formula & space group & case & expt. & functional & remark & result \\
\hline
L12 Ni3Mn & Pm-3m, no. 221 & (001) plane strained biaxially by +1.6%, remaining dimensions unchanged & unstrained Ni3Mn (Cu3Au type, ordered, Pm-3m): ordered moment 3.18 μB (for Mn, 298 K, neutron diffraction) & DFT-HSE06 & - & electronic DOS in a window of about ±0.2 eV centered on the Fermi energy 0.344 states/eV per atom; spin polarization P close to the Fermi level -26.83 %; maximum spin magnetic moment on a single atom 3.991 μ_B; E(ε) − E(0) 5.819 meV/atom; mean in-plane stress (negative in compression) 4.651 GPa \\
ScGd3N & Pm-3m, no. 221 & - & - & TM & - & electronic DOS in a window of about ±0.2 eV centered on the Fermi energy 1.069 states/eV per atom; spin polarization P close to the Fermi level -14.77 %; maximum spin magnetic moment on a single atom 6.941 μ_B \\
Ba2Au3Pb & Pmm2 & on the lattice of Ba2Au3Ge & - & BEEF-vdW & - & electronic DOS in a window of about ±0.2 eV centered on the Fermi energy 0.569 states/eV per atom \\
Pd5TiSi4 & P4/mmm, no. 123 & cell parameters taken from TiRu5Si4 & - & HSEsol & - & electronic DOS in a window of about ±0.2 eV centered on the Fermi energy 0.303 states/eV per atom; spin polarization P close to the Fermi level -0.75 %; maximum spin magnetic moment on a single atom 0.738 μ_B \\
ZnPtHfMg & F-43m, no. 216 & (001) biaxial strain, ε = -1.5% & - & optB86b-vdW & - & electronic DOS in a window of about ±0.2 eV centered on the Fermi energy 0.450 states/eV per atom; ⟨vF⟩ 4.250 10⁵ m/s; E(ε) − E(0) 2.134 meV/atom; mean in-plane stress (negative in compression) -1.432 GPa \\
Ta2AsP & Pmc2_1, no. 26 & cell parameters taken from Mo2AsP & - & DFT-PBEsol & - & electronic DOS in a window of about ±0.2 eV centered on the Fermi energy 0.251 states/eV per atom \\
RuAg & P3m1 & - & - & DFT-PBEsol & - & electronic DOS in a window of about ±0.2 eV centered on the Fermi energy 0.989 states/eV per atom; spin polarization P close to the Fermi level -2.21 %; maximum spin magnetic moment on a single atom 0.314 μ_B; direction-averaged Drude plasma frequency 5.572 eV; bare in-plane plasma frequency ωp,ab 6.253 eV; ħω_p,c 3.865 eV \\
SnLaN & P4/nmm, no. 129 & cell parameters taken from LaSnO & - & DFT-PBEsol & - & electronic DOS in a window of about ±0.2 eV centered on the Fermi energy 0.851 states/eV per atom; direction-averaged Drude plasma frequency 4.094 eV; bare in-plane plasma frequency ωp,ab 4.836 eV; orientation-averaged ρλ product 13.31 10⁻¹⁶ Ω m²; resistivity–mean free path product in the basal plane 9.767 10⁻¹⁶ Ω m² \\
Ca2NiPt3 & R-3m & - & - & AM05 & - & electronic DOS in a window of about ±0.2 eV centered on the Fermi energy 0.774 states/eV per atom \\
CuIn & P63/mmc & +1.5% uniaxial strain along [1-100] & - & DFT-HSE06 & - & electronic DOS in a window of about ±0.2 eV centered on the Fermi energy 0.383 states/eV per atom; ⟨vF⟩ 12.01 10⁵ m/s \\
Al5Ni4Co & P4/mmm, no. 123 & - & - & LDA (VWN) & - & electronic DOS in a window of about ±0.2 eV centered on the Fermi energy 0.456 states/eV per atom \\
Pt2MoTa & Cmmm, no. 65 & - & - & AM05 & - & electronic DOS in a window of about ±0.2 eV centered on the Fermi energy 0.738 states/eV per atom; ⟨vF⟩ 3.840 10⁵ m/s \\
TaZnN2 & P4/mmm, no. 123 & cell parameters taken from MgTaN2 & - & AM05+SOC & - & electronic DOS in a window of about ±0.2 eV centered on the Fermi energy 0.200 states/eV per atom; ⟨vF⟩ 8.180 10⁵ m/s \\
RhIr2 & Immm, no. 71 & - & - & DFT (LDA) & - & electronic DOS in a window of about ±0.2 eV centered on the Fermi energy 0.941 states/eV per atom; ⟨vF⟩ 5.805 10⁵ m/s \\
Sr2Ag2CoO2S2 & I4/mmm & - & - & DFT-r2SCAN & - & electronic DOS in a window of about ±0.2 eV centered on the Fermi energy 0.083 states/eV per atom; spin polarization P close to the Fermi level -36.40 %; Voigt–Reuss–Hill shear modulus 42.43 GPa; VRH Young's modulus 108.2 GPa; elastic stiffness c11 161.6 GPa; elastic stiffness c12 74.88 GPa \\
Rh5Ta3 & Cmmm, no. 65 & (001) biaxial strain, ε = +1.6% & - & DFT-HSE06 & - & electronic DOS in a window of about ±0.2 eV centered on the Fermi energy 0.452 states/eV per atom; E(ε) − E(0) 6.278 meV/atom; mean in-plane stress (negative in compression) 4.260 GPa \\
MoV3N4 & P-6m2, no. 187 & - & - & DFT-PBEsol & - & electronic DOS in a window of about ±0.2 eV centered on the Fermi energy 0.324 states/eV per atom; Voigt–Reuss–Hill shear modulus 274.7 GPa; VRH Young's modulus 659.1 GPa; elastic stiffness c11 696.5 GPa; elastic stiffness c12 176.9 GPa; elastic stiffness c13 161.4 GPa \\
Heusler HfPd2Sn & Fm-3m & -1.6% biaxial strain in the (001) plane & - & DFT-r2SCAN & - & electronic DOS in a window of about ±0.2 eV centered on the Fermi energy 0.370 states/eV per atom; ⟨vF⟩ 5.453 10⁵ m/s; E(ε) − E(0) -0.906 meV/atom; mean in-plane stress (negative in compression) 0.419 GPa \\
C15 Cr2Nb & Fd-3m, no. 227 & - & shear modulus 79.6 GPa (experiment quoted from Chu et al. 1995), Young's modulus 214.8 GPa (experiment quoted from Thoma et al. 1997) & DFT-r2SCAN & - & electronic DOS in a window of about ±0.2 eV centered on the Fermi energy 1.009 states/eV per atom; Voigt–Reuss–Hill shear modulus 58.26 GPa; VRH Young's modulus 162.0 GPa; elastic stiffness c11 306.6 GPa; elastic stiffness c12 217.0 GPa; elastic stiffness c44 69.44 GPa \\
InCu2La2 & Immm, no. 71 & - & - & DFT-r2SCAN & - & electronic DOS in a window of about ±0.2 eV centered on the Fermi energy 0.753 states/eV per atom; Voigt–Reuss–Hill shear modulus 17.78 GPa; VRH Young's modulus 48.66 GPa; Poisson's ratio (Voigt–Reuss–Hill average) 0.368; polycrystalline longitudinal elastic wave velocity vl 3.435 km/s; transverse wave speed cT in a polycrystalline solid 1.569 km/s \\
ZnNb3 & Pm-3n, no. 223 & - & - & DFT-PBEsol & - & electronic DOS in a window of about ±0.2 eV centered on the Fermi energy 1.387 states/eV per atom \\
V2Fe & P-3m1 & at 2.5 GPa & - & DFT (LDA) & - & electronic DOS in a window of about ±0.2 eV centered on the Fermi energy 0.606 states/eV per atom \\
L12 Cu3Ag & - & - & - & DFT-HSE06 & doubtful & electronic DOS in a window of about ±0.2 eV centered on the Fermi energy 0.292 states/eV per atom; ⟨vF⟩ 10.77 10⁵ m/s \\
TiZrBe4 & Immm, no. 71 & (001) biaxial strain, ε = -1% & - & DFT-r2SCAN & - & electronic DOS in a window of about ±0.2 eV centered on the Fermi energy 0.485 states/eV per atom; E(ε) − E(0) 2.234 meV/atom; mean in-plane stress (negative in compression) -2.977 GPa \\